Calculated properties

Crystal	Symmetry	Case	Functional	Result	lab value
ScTa2C3	Immm	-	r2SCAN	mean atomic volume 11.4 Å³ per atom	-
Zr3TiN4	R-3m	-	r2SCAN	r2SCAN Fermi-surface spread of the superconducting gap Δ_k, including any spin-orbit correction 36 %; clean-limit λ_L (r2SCAN, SOC-corrected where applicable) 38 nm; ξ_clean (r²SCAN, incl. spin-orbit coupling correction, if any) 43 nm; λ_ep⟨(ħω)²⟩ in r²SCAN, including any correction for spin–orbit coupling 1164 meV²; α²F-weighted log-average phonon energy from r2SCAN, including any correction for SOC 29.0 meV	-
TbMn6Sn4Ge2	P6/mmm	-	r²SCAN+DMFT at 600 K with a fixed double counting, paramagnetic, with an assumed rate for phonons	ρ(T = 600 K) calculated within DMFT 232 μΩ-cm; paramagnetic DMFT Seebeck coefficient at 600 K -5 uV/K	-
SrGa2Te4	Cccm	-	HSE06	theoretical VBM–CBM gap 1.07 eV	SrGa2Te4 (I4/mcm): band gap = 0.93 eV (powder, 295 K, diffuse reflectance)
Sc7Ga2Te2	Imm2	wavelength: 633, thickness: 10	PBEsol	b* value 6; CIE 1976 a,b chroma 7; solar-weighted absorptance of a planar surface 51 %; visible light transmission (VLT) at 10 nm film thickness 34 %; bandwidth of hyperbolic dispersion 0.00 eV; variation of reflectance R with polarisation at 633 nm 3 points	-
Sc2Ga3	Fdd2	-	r2SCAN	compression modulus 89 GPa	-
Pr2Cu5Al5	Pmmm	-	r²SCAN, from the optical spectrum	intraband plasma energy ħω_p 3.86 eV	-
Nd2Co3Al9	Cmcm	-	r2SCAN	modulus of rigidity 78 GPa; elastic modulus 191 GPa	-
Sr16Cu8O23	P-1	-	r²SCAN+U	r2SCAN+U BTE phonon MFP at 50% thermal conductivity accumulation at room temperature 42.3 nm; Γ_4ph/Γ_total of heat-carrying phonons at room temperature (r2SCAN+U, BTE) 4.5 %	-
bismuth dioxide	C2/c	-	r²SCAN+rVV10	modulus of rigidity 52 GPa; elastic modulus 132 GPa	-
Ge5SbTe7	Cm	-	r²SCAN+rVV10	enthalpy of formation -0.02 eV/atom	-
calcium selenate	I4_1/a	-	r2SCAN	enthalpy of formation -1.81 eV/atom	CaSeO4 (phase not stated): formation enthalpy = -1120 kJ/mol